First-principles data

1. CeNi2Al3 [P6/mmm]: DFT-r2SCAN cell length a 5.267 Å, c-axis lattice parameter 4.023 Å; vs experimental value: a = 5.28, c = 4.04 Å (CaCu5 type superstructure)
2. B2 PdAl: r²SCAN+D3 cell length a 3.035 Å; vs experimental value: a = 3.043 Å (CsCl type, high-temperature modification, X-ray diffraction)
3. α-BeBr$_{2}$: revPBE (remark: it relaxed far from the starting structure) cell length a 7.803 Å, b lattice parameter 13.875 Å, c-axis lattice parameter 5.645 Å; vs experimental value: a = 5.569, b = 10.405, c = 5.543 Å (diffraction, on the paper's own axes)
4. empressite (AgTe): HSE06+D3 cell length a 19.815 Å, b lattice parameter 8.767 Å, c-axis lattice parameter 4.457 Å; vs experimental value: a = 20.1, b = 8.882, c = 4.614 Å (diffraction, on the paper's own axes)
5. distorted-rutile NbO$_{2}$ [#88]: BLYP cell length a 13.920 Å, c-axis lattice parameter 6.104 Å; vs experimental value: a = 13.7, c = 5.99 Å (powder neutron diffraction)
6. PbCrO$_{4}$ [#14]: SCAN cell length a 6.793 Å, b lattice parameter 7.415 Å, c-axis lattice parameter 8.737 Å, β 127.37 degrees; vs experimental value: b = 7.438 Å (single crystal, single-crystal X-ray diffraction, on the paper's own axes)
7. K$_{2}$AgVS$_{4}$ [#70]: vdW-DF-cx cell length a 5.722 Å, b lattice parameter 12.808 Å, c-axis lattice parameter 22.060 Å; vs experimental value: a = 5.807, b = 12.939, c = 22.296 Å (diffraction, on the paper's own axes)
8. TiS$_{3}$ [#11]: B3LYP (remark: it relaxed far from the starting structure) cell length a 5.144 Å, b lattice parameter 3.455 Å, c-axis lattice parameter 12.277 Å, β 91.70 degrees; vs experimental value: a = 4.968, b = 3.401, c = 8.81 Å (295 K, powder X-ray diffraction, on the paper's own axes)